PW91 gives ordered Ga₀.₅Al₀.₅Bi [P3m1] (ε_[0001] = -1.5%, uniaxial) a density of states within about 0.2 eV of the Fermi level of 0.036 states/eV per atom.
Experiment gives Al3Ni2 (P-3m1) a formation enthalpy of -0.585 eV/atom (298 K). DFT (PBE) gives delta-Al₃Ni₂ a formation energy of -0.62 eV/atom.
As measured, SrSe (Fm-3m) at ambient pressure has a volume of 30.23 Å³/atom (diffraction). DFT (PBE) predicts that rock-salt SrSe [Fm-3m] (at 1 GPa) has a volume of 30.4 Å³/atom.
DFT (PBE) gives Ag₃LiO₂ [Ibam] (biaxially strained by -1% in the (001) plane) a longest distance from O to its first shell of neighbours of 2.142 Å and a strain normal to the (001) plane of 0.709 %.
DFT (PBE) gives ordered Hg₀.₅Zn₀.₅S₀.₇₅Se₀.₂₅ [Pm] a density of 6.050 g/cm³, a mean distance to the nearest neighbour of 2.451 Å, a lattice constant a of 6.791 Å, a lattice constant b of 4.063 Å, a lattice constant c of 7.034 Å and a β of the conventional cell of 90.03 °.
When AuGaMg (P-62m) is measured, the volume is 17.62 Å³/atom (296 K, diffraction). r2SCAN meta-GGA predicts that AuGaMg [P6̄2m] has a volume of 17.6 Å³/atom.
PET-OMat-S (machine-learned potential) predicts that ordered Na₀.₅Li₀.₅BiSe₂ [P4mm] (remark: without LO-TO splitting) has a highest zone-center phonon frequency of 235 cm-1.
PET-OMat-S (machine-learned potential) predicts that AgFeNiAl [F-43m] has a bulk modulus of 133 GPa.
DFT (PBEsol) predicts that ordered In₀.₂₅Ga₀.₂₅Al₀.₅N [Cm] (biaxially strained by +1% in the (001) plane) has a mean electron effective mass of 0.19 m_e.
DFT (PBEsol) predicts that CoMn₃NiPd [P4mm] has a density of states within about 0.2 eV of the Fermi level of 0.528 states/eV per atom, a spin polarisation near the Fermi level of 11.23 % and a largest spin moment on one atom of 3.679 μB.
DFT (PBEsol) gives ordered BaHg₀.₅Mg₀.₅O₂ [P4/mmm] a mean electron effective mass of 1.05 m_e.
HSE06@PBE predicts that Ga4TeSe2S [Cm] (+1.2% biaxial strain in the (001) plane) has a calculated smallest direct gap of 1.324 eV.
MACE-MPA-0 (machine-learned potential) gives AlBi₂FeO₆ [R3] (remark: without LO-TO splitting) a highest zone-center phonon frequency of 616 cm-1.
DFT (PBEsol) gives ordered CuIn₀.₅Ga₀.₅Se₂ [I4̄] ([001] axis strained by +4.5%, remaining dimensions unchanged) a mean distance to the nearest neighbour of 2.466 Å, a shortest distance from In to its first shell of neighbours of 2.640 Å and a longest distance from In to its first shell of neighbours of 2.640 Å.
DFT (PBE) predicts that Ba₂CrO₆Ti [P4/mmm] has a density of 6.194 g/cm³, a mean distance to the nearest neighbour of 2.143 Å, a lattice constant a of 3.977 Å, a lattice constant c of 7.974 Å and a mean distance from the Cr site to its 6 nearest neighbours of 1.980 Å.
DFT (PBE) gives AlN₂W [P3m1] (biaxially strained by +1.5% in the (0001) plane) a density of states within about 0.2 eV of the Fermi level of 0.707 states/eV per atom, a mean Fermi velocity of 2.321 10⁵ m/s, an energy relative to the unstrained cell of 6.292 meV/atom and a mean in-plane stress, positive in tension of 6.151 GPa.
PW91 gives BaI₃K [P4/mbm] a shear modulus (Hill average) of 3.40 GPa, a Young's modulus (Hill average) of 9.37 GPa, an elastic constant C11 of 15.84 GPa, an elastic constant C12 of 14.77 GPa and an elastic constant C13 of 4.78 GPa.
GW (G0W0@LDA) gives GaNbO₄ [Cmmm] a calculated band gap of 3.07 eV.
DFT (PBE) gives CuNi [Pm3̄m] (remark: doubtful) a net magnetic moment of 0.10 μB/atom.
SevenNet-0 (machine-learned potential) predicts that ordered PtGe₀.₁₂₅Si₀.₈₇₅ [Cm] has a lowest optical phonon at the zone centre (negative if imaginary) of -27.74 cm⁻¹.
LDA (VWN) predicts that C₂SnTi₃ [P6₃/mmc] (at the lattice parameters of Ti₃C₂Ge) has a density of states within about 0.4 eV of the Fermi level of 0.305 states/eV per atom.
PBE+U gives Ca₂LaMn₃O₇ [Pmmm] a largest spin moment on one atom of 4.230 μB.
DFT (PBE) gives NbSi₄VZr₂ [Pmm2] a volume of 16.5 Å³/atom.
DFT (PBEsol) predicts that Hg4SSe3 [P3m1] (+1.2% biaxial strain in the (0001) plane) has a volume of 28.5 Å³/atom.
In experiments on unstrained LiGaS2 (Pna21), the density is 2.94 g/cm³ (calculated X-ray density). DFT (PBEsol) predicts that LiGaS2 [P-3m1] (+3% biaxial strain in the (0001) plane) has a lattice constant a of 3.620 Å, a lattice constant c of 5.952 Å, a density of 3.460 g/cm³, a mean distance to the nearest neighbour of 2.530 Å, a shortest distance from S to its first shell of neighbours of 2.492 Å and a longest distance from S to its first shell of neighbours of 2.644 Å.
HSEsol gives Zn3S2Se [P3m1] (P3m1 order with 17% unlike pairs) (remark: doubtful: it includes the strain energy of another functional's geometry) an energy relative to the P3m1 order with 33% unlike pairs of -0.177 meV/atom.
DFT-LDA predicts that AsW [I4₁md] has a volume of 15.8 Å³/atom.
DFT (PBEsol) gives GaO₃Sc [C2/m] (ε_[100] = -3%, uniaxial) (remark: doubtful) a hole mass (harmonic mean over directions) of 1.253 m_e.
DFT (PBE) gives C₂SiTi [P6₃mc] a mean electron effective mass of 0.36 m_e.
DFT (PBE) predicts that Si₄TiV [Amm2] has a density of states within about 0.2 eV of the Fermi level of 0.499 states/eV per atom.
DFT (PBEsol) predicts that MgW [Cmmm] has a longest distance from Mg to its first shell of neighbours of 3.355 Å.
DFT (PBE) gives C₅HfTa₂V₂ [Immm] (biaxially strained by +0.8% in the (010) plane) (remark: doubtful: the k-mesh, or the interpolation on it, may be too coarse) a density of states within about 0.2 eV of the Fermi level of 0.379 states/eV per atom.